Simulation summary

[vdW-DF-C09] tetragonal CaAg2Si2 (I4/mmm), -1.2% (100) biaxial strain: average volume per atom = 18.6 Å^3/atom
[MACE-MPA-0 (machine-learned potential)] rhombohedral TaNb2W4Ru (R-3m): enthalpy of formation = 0.00 eV per atom
[DFT-r2SCAN] orthorhombic Zr8Co3Cu (C222), -0.5% (010) biaxial strain: average volume per atom = 18.3 Å^3/atom
[DFT-PBEsol] orthorhombic ordered Sr2AsCl0.5Br0.5 (Imma): enthalpy of formation = -1.63 eV per atom
[SCAN+rVV10] hexagonal YNi2Ga (P63/mmc) (remark: doubtful: it includes the strain energy of another functional's geometry): enthalpy of formation = -0.61 eV per atom
[r²SCAN+D3(BJ)] triclinic C4H10N4O2 (P-1), 4 GPa (remark: doubtful: the cell isn't fully relaxed): directionally averaged hole effective mass (harmonic mean) = 5.822 m_0
[DFT-r2SCAN] Fe6BP2 (P-62m), spins ferromagnetic: magnetic moment per atom = 1.37 μB/atom
[rVV10] WPtSe2Te2 (P-3m1): average volume per atom = 24.7 Å^3/atom
[DFT-PBEsol] rhombohedral MnBO3 (R-3c): average volume per atom = 8.9 Å^3/atom
[DFT-PBEsol] tetragonal Mn2AuSnS4 (I-42m): D_calc = 5.306 g cm⁻³, mean nearest-neighbor separation = 2.364 Å, unit cell dimension a = 5.489 Å, c = 11.51 Å, ⟨d⟩ from the Au site to its 4 NNs = 2.482 Å
[DFT (LDA)] monoclinic Zn2Si2Bi3Sb (C2): enthalpy of formation = 0.28 eV per atom
[TPSS] trigonal Co2AgAl3 (P3m1) (remark: doubtful: the run may have ended in a false, metastable or unconverged electronic or spin state): magnetic moment per atom = 0.11 μB/atom
[DD-RSH-CAM] triclinic C16H4F6N2S2 (P-1): calculated Eg (direct) = 4.425 eV
[PBEsol+SOC] cubic NaUO3 (Pm-3m): largest single-site spin moment (m_max) = 0.829 μB, magnitude of the largest atomic orbital magnetic moment = 0.912 μB; vs experiment: NaUO3 (Pnma): ordered moment 0.2 μB (for U, roughly, at a low temperature, by neutron diffraction, on a powder)
[MACE-MPA-0 (machine-learned potential)] monoclinic CuAuIn3 (P2/m) (remark: without LO-TO splitting): top zone-centre optical mode = 147 1/cm
[vdW-DF2] SnSc4Te7 (P-3m1): enthalpy of formation = -1.03 eV per atom
[DFT-r2SCAN] rhombohedral Sn2SiC (R3m): enthalpy of formation = 0.50 eV per atom
[DFT-r2SCAN] Y2O2Te (I4/mmm), +2% biaxial strain in the (110) plane: frequency of the lowest Γ-point optical mode (negative values denote imaginary frequencies) = 45.93 1/cm, orientationally averaged electronic relative permittivity εr,∞ = 6.264, long-wavelength refractive index n∞ averaged over polarisation directions = 2.503
[WC] tetragonal Cs3Ag2I (P4/mmm): calculated Eg (direct) = 1.035 eV
[DFT-r2SCAN] orthorhombic Ti3NbCN2 (Imm2): D_calc = 5.745 g cm⁻³, mean nearest-neighbor separation = 2.092 Å, unit cell dimension a = 4.300 Å, unit-cell edge length b = 4.311 Å, c = 8.623 Å, mean first-shell distance at the Ti site = 2.142 Å
[HSEsol] monoclinic ordered Zn0.6Cd0.2Hg0.2Se0.2Te0.8 (Pm): calculated Eg (direct) = 0.688 eV
[DFT-HSE06] trigonal Zr2Hf2PtSe10 (P3m1), ε = +1.5% along [11-20], all other strain components zero: calculated energy gap = 0.67 eV
[DFT-r2SCAN] cubic ZnPtSn (F-43m): bulk modulus B = 121 GPa
[DFT-r2SCAN] rhombohedral Mg2MoInO6 (R3), +1% (0001) biaxial strain: largest single-site spin moment (m_max) = 0.855 μB, strain energy per atom = 2.072 meV per atom, average in-plane normal stress (+ tensile, − compressive) = 3.237 GPa